Calculations on cubic barium chloride [Fm-3m] with PBEsol yield a calculated lowest direct bandgap of 5.555 eV.
With PBEsol, we obtain for MgZnTe2 [P3m1] (remark: doubtful) an average high-frequency dielectric constant of 7.270.
Calculations on Hf2Ti2CrN5 [Imm2] with LDA yield a net magnetic moment μ of 0.21 μB/atom.
Calculations on TiWCu2 [Pmm2] with LDA yield a density of states within about 0.2 eV of the Fermi energy of 0.807 states/eV per atom and a mean Fermi velocity ⟨vF⟩ of 3.782 10⁵ m/s.
With PBEsol, we obtain for delafossite CuInO2 [R-3m] (-3% biaxial strain in the (0001) plane) (remark: without LO-TO splitting) a maximum zone-center phonon frequency (no LO-TO splitting) of 667 cm⁻¹. In experiments on unstrained CuInO2 (3-layer polytype, R-3m), the highest zone-centre phonon is 678 cm⁻¹ (powder, Raman).
Calculations on NaMgAs [P4/nmm] (-1.5% uniaxial strain along [100]) with HSE06 yield a calculated lowest direct bandgap of 1.763 eV.
Calculations on hexagonal perovskite cesium magnesium chloride (-3% biaxial strain in the (0001) plane) with PBE yield a lattice strain Δd/d0 of the (0001) planes of 0.524 %.
Calculations on Pb3ZrTi2O9 [P4mm] (+3% biaxial strain in the (001) plane) with PBEsol yield a calculated VBM–CBM gap of 1.65 eV.